| Compound | Symmetry | System | Functional | Remark | Result | expt. |
|---|---|---|---|---|---|---|
| Hf2NbO6 | P-3m1 | - | r2SCAN | - | cell length a 3.537 Å; lattice parameter c 8.742 Å; crystallographic density Dx 9.574 g cm⁻³; mean nearest-neighbour distance 2.168 Å; shortest O–neighbor distance in the first coordination shell 2.163 Å; longest center-to-vertex distance in the O coordination polyhedron 2.509 Å | - |
| NaLiNb2O6 | R3 | - | PBEsol | - | cell length a 5.341 Å; lattice parameter c 13.81 Å; crystallographic density Dx 4.550 g cm⁻³; mean nearest-neighbour distance 1.957 Å; shortest Nb–neighbor distance in the first coordination shell 1.884 Å; longest center-to-vertex distance in the Nb coordination polyhedron 2.113 Å | - |
| cubic V6PtPd | Pm-3 | - | PBEsol | - | cell length a 4.752 Å; crystallographic density Dx 9.395 g cm⁻³; mean nearest-neighbour distance 2.439 Å; shortest Pd–neighbor distance in the first coordination shell 2.658 Å; longest center-to-vertex distance in the Pd coordination polyhedron 2.658 Å | - |
| orthorhombic Ca4Ni6WO16 | Fmm2 | - | PBE+U | - | cell length a 13.66 Å; lattice parameter b 13.66 Å; lattice parameter c 9.654 Å | - |
| trigonal ordered ZnSe0.5Te0.5 | P3m1 | uniaxial strain ε = -2.4% along [0001] | r2SCAN | - | cell length a 4.185 Å; lattice parameter c 20.02 Å; crystallographic density Dx 5.536 g cm⁻³; mean nearest-neighbour distance 2.499 Å; shortest Se–neighbor distance in the first coordination shell 2.431 Å; longest center-to-vertex distance in the Se coordination polyhedron 2.514 Å | - |
| trigonal Ga3P2As | P3m1 | under an applied pressure of 6 GPa | PBEsol | - | cell length a 3.812 Å; lattice parameter c 9.339 Å; crystallographic density Dx 4.888 g cm⁻³; mean nearest-neighbour distance 2.318 Å; shortest Ga–neighbor distance in the first coordination shell 2.302 Å; longest center-to-vertex distance in the Ga coordination polyhedron 2.390 Å | - |
| orthorhombic CuSn4 | Ccce | - | PBE | - | cell length a 6.452 Å; lattice parameter b 11.89 Å; lattice parameter c 6.388 Å; crystallographic density Dx 7.296 g cm⁻³; mean nearest-neighbour distance 2.795 Å; shortest Sn–neighbor distance in the first coordination shell 2.795 Å | - |
| InGaAl2N4 | Cm | +1.5% uniaxial strain along [001] | PBE | - | cell length a 12.03 Å; lattice parameter b 3.234 Å; lattice parameter c 11.48 Å; crystallographic density Dx 4.984 g cm⁻³; mean nearest-neighbour distance 1.944 Å; shortest Ga–neighbor distance in the first coordination shell 1.925 Å | - |
| Hf2Zr4C3N3 | C2/m | +2.4% biaxial strain in the (100) plane | PBE | - | cell length a 10.28 Å; lattice parameter b 4.740 Å; lattice parameter c 6.721 Å; crystallographic density Dx 8.580 g cm⁻³; mean nearest-neighbour distance 2.307 Å; shortest Zr–neighbor distance in the first coordination shell 2.310 Å | - |
| orthorhombic LiAu2 | Cmmm | - | PBEsol | doubtful | cell length a 4.781 Å | - |
| tetragonal Ni8CO | P4/mmm | - | PBEsol | - | cell length a 3.700 Å; lattice parameter c 7.382 Å; crystallographic density Dx 8.177 g cm⁻³; mean nearest-neighbour distance 1.979 Å; shortest C–neighbor distance in the first coordination shell 1.782 Å; longest center-to-vertex distance in the C coordination polyhedron 1.850 Å | - |
| rhombohedral TlInP2 | R3m | biaxial ε∥ = -2%, (11-20) plane | PBE | - | cell length a 4.220 Å; lattice parameter c 20.48 Å; crystallographic density Dx 5.911 g cm⁻³; mean nearest-neighbour distance 2.567 Å; shortest P–neighbor distance in the first coordination shell 2.552 Å; longest center-to-vertex distance in the P coordination polyhedron 2.614 Å | - |
| wurtzite ZnS | P63mc | +1.6% uniaxial strain along [11-20] | PBEsol | - | cell length a 3.780 Å; lattice parameter c 6.192 Å; crystallographic density Dx 4.176 g cm⁻³; mean nearest-neighbour distance 2.322 Å; shortest S–neighbor distance in the first coordination shell 2.322 Å; longest center-to-vertex distance in the S coordination polyhedron 2.329 Å | unstrained ZnS (wurtzite 2H, P63mc): density 4.09 g/cm³ (X-ray density); unstrained ZnS (wurtzite, P63mc): a = 3.84, c = 6.28 Å |
| hexagonal Na3Sb | P63/mmc | -2.4% biaxial strain in the (11-20) plane | PBEsol | - | cell length a 5.224 Å; lattice parameter c 9.204 Å; crystallographic density Dx 2.863 g cm⁻³; mean nearest-neighbour distance 3.039 Å; shortest Na–neighbor distance in the first coordination shell 3.012 Å; longest center-to-vertex distance in the Na coordination polyhedron 3.446 Å | unstrained Na3Sb (hexagonal, P63/mmc): density 2.67 g/cm³ (calculated density); unstrained Na3Sb (α, hexagonal, P63/mmc): a = 5.36, c = 9.5 Å |
| tetragonal zinc oxide | P42/mnm | - | PBE | - | cell length a 5.623 Å; lattice parameter c 3.287 Å; crystallographic density Dx 5.202 g cm⁻³; mean nearest-neighbour distance 1.971 Å; shortest Zn–neighbor distance in the first coordination shell 1.971 Å; longest center-to-vertex distance in the Zn coordination polyhedron 2.042 Å | ZnO (P63mc): density 5.61 g/cm³ (bulk) |
| orthorhombic Ba2CaHf3O9 | Amm2 | uniaxial strain ε = +2.4% along [100] | PBE | - | cell length a 4.263 Å; lattice parameter b 5.870 Å; lattice parameter c 17.66 Å; crystallographic density Dx 7.470 g cm⁻³; mean nearest-neighbour distance 2.209 Å; shortest Ba–neighbor distance in the first coordination shell 2.887 Å | - |
| hexagonal ordered InGa0.5Al0.5O3 | P-6m2 | biaxial ε∥ = +1%, (11-20) plane | PBEsol | - | cell length a 3.310 Å; lattice parameter c 12.11 Å; crystallographic density Dx 6.167 g cm⁻³; mean nearest-neighbour distance 1.972 Å; shortest In–neighbor distance in the first coordination shell 2.185 Å; longest center-to-vertex distance in the In coordination polyhedron 2.200 Å | - |
| Cu2BrI | R3m | - | PBEsol | - | cell length a 4.110 Å; lattice parameter c 20.03 Å; crystallographic density Dx 5.678 g cm⁻³; mean nearest-neighbour distance 2.474 Å | - |
| Al2AsSb | R3m | - | PBEsol | - | cell length a 4.189 Å; lattice parameter c 20.57 Å; crystallographic density Dx 3.994 g cm⁻³; mean nearest-neighbour distance 2.518 Å | - |
| tetragonal ordered Ba0.5Ca0.5Hf0.5Zr0.5O3 | I-4 | - | r2SCAN | - | cell length a 5.752 Å; lattice parameter c 8.344 Å; crystallographic density Dx 6.533 g cm⁻³; mean nearest-neighbour distance 2.187 Å | - |
| rutile magnesium fluoride | - | under an applied pressure of 5 GPa | r2SCAN | - | cell length a 4.537 Å; lattice parameter c 3.000 Å; crystallographic density Dx 3.351 g cm⁻³; mean nearest-neighbour distance 1.939 Å; shortest Mg–neighbor distance in the first coordination shell 1.939 Å; longest center-to-vertex distance in the Mg coordination polyhedron 1.965 Å | MgF2 (P42/mnm) at ambient pressure: density 3.13 g/cm³ (293 K); MgF2 (tetragonal, P42/mnm) at ambient pressure: a = 4.623, c = 3.052 Å (298 K) |
| geikielite (MgTiO3) | R-3 | - | PBEsol | - | cell length a 5.050 Å; lattice parameter c 13.85 Å; crystallographic density Dx 3.913 g cm⁻³; mean nearest-neighbour distance 1.901 Å; shortest Ti–neighbor distance in the first coordination shell 1.865 Å; longest center-to-vertex distance in the Ti coordination polyhedron 2.095 Å | a = 5.055, c = 13.894 Å (ilmenite-type rhombohedral, powder XRD), density 3.91 g/cm³ (single crystal, synthetic crystals, specific gravity) |
| cubic ordered Mg0.75Zn0.25O | Pm-3m | uniaxial strain ε = -1.5% along [111] | PBE | - | cell length a 4.260 Å; crystallographic density Dx 4.347 g cm⁻³; mean nearest-neighbour distance 2.130 Å; shortest Mg–neighbor distance in the first coordination shell 2.130 Å; longest center-to-vertex distance in the Mg coordination polyhedron 2.130 Å; average Poisson strain 0.289 % | - |
| Ge2ZrTiO6 | P4/mmm | - | r2SCAN | - | cell length a 4.011 Å; lattice parameter c 7.930 Å; crystallographic density Dx 4.951 g cm⁻³; mean nearest-neighbour distance 2.103 Å | - |